DFT results

Experimentally, Bi2Se2Te (alloy, rhombohedral tetradymite, mixed Se/Te outer layers, R-3m) has a highest zone-centre phonon of 165 cm⁻¹ (Raman spectroscopy). When Bi2Se2Te [I4/mmm, #139] is calculated with SevenNet-0 (machine-learned potential) (remark: doubtful: it relaxed to a cell whose proportions differ from the given one's by over 8%; without LO-TO splitting), the top zone-centre optical mode is 172 cm⁻¹.
We ran GGA-PBEsol on AlCTaZr [P63mc, #186] (remark: without LO-TO splitting) and found that its top zone-centre optical mode is 638 cm⁻¹.
When Se6Sn2Ti [C2/m, #12] is calculated with rVV10 (remark: without LO-TO splitting), the top zone-centre optical mode is 243 cm⁻¹.
When CsLiTe [P4/nmm] is calculated with GGA-PBEsol (remark: without LO-TO splitting), the top zone-centre optical mode is 311 cm⁻¹.
In the lab, unstrained AgCNO (P21/m) shows a highest zone-centre phonon of 2152 cm⁻¹ (powder, FT-IR absorption). When AgCNO [P21/m, #11] (-3% [100] uniaxial strain) is calculated with PET-MAD-S 1.6+D3(BJ) (machine-learned potential) (remark: without LO-TO splitting), the top zone-centre optical mode is 2218 cm⁻¹.
When AlNO4 [P21] is calculated with HISS+SOC (remark: without LO-TO splitting), the top zone-centre optical mode is 1270 cm⁻¹.
We ran r2SCAN meta-GGA on BePbSb2 [I-42d, #122] ((100) biaxial strain, ε = -1%) (remark: without LO-TO splitting) and found that its top zone-centre optical mode is 478 cm⁻¹.
When MgSe2Zn [R3m, #160] is calculated with PBEsol+U (remark: without LO-TO splitting), the top zone-centre optical mode is 298 cm⁻¹.